DFT results

BiSb₃P₄Se₄ (No. 1); MACE-MPA-0+D3(BJ) (machine-learned potential) (remark: without LO-TO splitting); highest optical phonon frequency at Γ 326 cm-1
TlLiS (No. 156), shear strain of +3.38% between the [0001] and [1-100] directions; DFT-r2SCAN (remark: without LO-TO splitting); highest optical phonon frequency at Γ 374 cm-1
VWS₂Se₂ (No. 187); r2SCAN+D3(BJ) (remark: without LO-TO splitting); highest optical phonon frequency at Γ 429 cm-1
Sc₂CdSeTe₃ (No. 1); vdW-DF2 (remark: without LO-TO splitting); highest optical phonon frequency at Γ 254 cm-1
AlMo₂TiC₂ MAX phase; SevenNet-0 (machine-learned potential) (remark: without LO-TO splitting); highest optical phonon frequency at Γ 644 cm-1 [experimental value: highest zone-centre phonon = 704.2 cm⁻¹ (powder, Raman)]
Cs2SI4 (I4/mmm); r2SCAN+D4 (remark: without LO-TO splitting); highest optical phonon frequency at Γ 182 cm-1
infinite-layer CuSrO₂ (No. 123), +1.6% isotropic strain within the (001) plane; optPBE-vdW (remark: without LO-TO splitting); highest optical phonon frequency at Γ 429 cm-1 [experimental value: unstrained CuSrO2 (Cmcm): highest zone-centre phonon = 580 cm⁻¹ (single crystal, polarized far-infrared reflectivity fit)]
ZrCaO₃ (No. 167); DFT-r2SCAN (remark: without LO-TO splitting); highest optical phonon frequency at Γ 793 cm-1
Lu₂Ba₃O₆ (No. 139); DFT-PBEsol (remark: without LO-TO splitting); highest optical phonon frequency at Γ 578 cm-1
HfSc₂Zn (No. 123); PET-MAD-S 1.6 (machine-learned potential) (remark: without LO-TO splitting); highest optical phonon frequency at Γ 200 cm-1
Co₄Si (No. 87), -1% uniaxial strain parallel to [001]; MACE-MPA-0 (machine-learned potential) (remark: without LO-TO splitting); highest optical phonon frequency at Γ 267 cm-1
CsRbGe2F6 (Pm), on the lattice of CsKGe2F6; PET-MAD-S 1.6 (machine-learned potential) (remark: without LO-TO splitting); highest optical phonon frequency at Γ 569 cm-1
Al₂ScN₃ (No. 156), P = 4 GPa; DFT-r2SCAN (remark: without LO-TO splitting); highest optical phonon frequency at Γ 810 cm-1
Ga₂FeSi (No. 194); DFT-r2SCAN (remark: without LO-TO splitting); highest optical phonon frequency at Γ 380 cm-1
KNaBaSn (F-43m); DFT-PBEsol (remark: without LO-TO splitting); highest optical phonon frequency at Γ 136 cm-1
AlB2-type ZrB₂ (No. 191), shear strain of +4.5% between the [11-20] and [1-100] directions; DFT-HSE06 (remark: without LO-TO splitting); highest optical phonon frequency at Γ 864 cm-1
CuCa₂O₃ (No. 71), +1% isotropic strain within the (100) plane; DFT-PBEsol (remark: without LO-TO splitting); highest optical phonon frequency at Γ 619 cm-1 [experimental value: unstrained CuCa2O3 (Immm): highest zone-centre phonon = 670 cm⁻¹ (powder, FTIR transmission)]
ordered Ba₀.₅Sr₀.₅SeO₃ (No. 148); HISS (remark: without LO-TO splitting); highest optical phonon frequency at Γ 865 cm-1
Sn₂ZrBa₃O₉ (No. 164); PET-MAD-S 1.6 (machine-learned potential) (remark: without LO-TO splitting); highest optical phonon frequency at Γ 777 cm-1
TiMo7 (P4/mmm), -2% biaxial strain in the (001) plane; DFT-r2SCAN (remark: without LO-TO splitting); highest optical phonon frequency at Γ 314 cm-1
SnAlNaO₄ (No. 82); MACE-MPA-0 (machine-learned potential) (remark: without LO-TO splitting); highest optical phonon frequency at Γ 751 cm-1
Zr₃La (No. 123); PET-OMat-S (machine-learned potential) (remark: without LO-TO splitting); highest optical phonon frequency at Γ 174 cm-1
AlB2-type HfB₂ (No. 191); rVV10 (remark: without LO-TO splitting); highest optical phonon frequency at Γ 798 cm-1
SnGe2 (Pnnm); DFT-HSE06 (remark: without LO-TO splitting); highest optical phonon frequency at Γ 247 cm-1
CdSrBaAs₂ (No. 36); PET-OMAD-S (machine-learned potential) (remark: without LO-TO splitting); highest optical phonon frequency at Γ 175 cm-1
A15 Fe; DFT-HSE06 (remark: without LO-TO splitting); highest optical phonon frequency at Γ 376 cm-1
Au₅Ta (No. 12); CHGNet 0.3.0 (machine-learned potential) (remark: doubtful: it relaxed to a cell whose proportions differ from the given one's by over 8%; without LO-TO splitting); highest optical phonon frequency at Γ 122 cm-1
V₂Mg₃O₈ (No. 64), +2.4% uniaxial strain parallel to [001]; DFT-r2SCAN (remark: without LO-TO splitting); highest optical phonon frequency at Γ 924 cm-1
ScAl5N6 (P3m1); DFT-r2SCAN (remark: without LO-TO splitting); highest optical phonon frequency at Γ 859 cm-1
Ag2CdSiS4 (Pmn21), -1.2% biaxial strain in the (010) plane; DFT-r2SCAN (remark: without LO-TO splitting); highest optical phonon frequency at Γ 524 cm-1
PbGeP2 (I-42d); DFT-r2SCAN (remark: without LO-TO splitting); highest optical phonon frequency at Γ 376 cm-1
SnHf₃C (No. 221); DFT-PBEsol (remark: without LO-TO splitting); highest optical phonon frequency at Γ 546 cm-1